Calculated properties

formula	symmetry	system	experiment	method	volume per atom [Å³ per atom]
Al4InSb5	R3m	-	-	PBE	32
wurtzite GaAs	P63mc	-	GaAs (F-43m): volume = 22.59 Å³/atom (diffraction)	PW91	24
zirconium titanate	Cmmm	+1.5% uniaxial strain along [010]	-	rigid-ion Morse (force field)	12
S7SeW4	R3m	+0.5% biaxial strain in the (0001) plane	-	LDA	18
As4Ca3In2	Pnnm	-	-	PBEsol	25
GeSi7	Pmm2	at 2 GPa	-	PBEsol	20
B20 cobalt monosilicide	P213	+1.5% biaxial strain in the (111) plane	-	PBEsol	11
Ge2S5Sb2	P-3m1	-	-	LDA	21
RuPd2Ir3Si3	Amm2	-	-	PET-OMat-S (machine-learned potential)	14
As2Cl12Cs4Mg	R-3m	-	-	PBEsol	29
Si5Ge7	Cm	-	-	PET-OMAD-S (machine-learned potential)	21
titanium dioxide-II	Pbcn	-	TiO2 (P42/mnm): volume = 10.39 Å³/atom (300 K, diffraction)	GFN1-xTB (tight binding)	9
GeSi6C6Sn	R3m	-1% uniaxial strain along [11-20]	-	PBE	12
B1 zirconium nitride	-	-	volume = 11.99 Å³/atom (diffraction)	PBEsol	12
ScCoPd	Imma	-	-	PBE	16
InN5Sc4	I4/mmm	-	-	PBE	12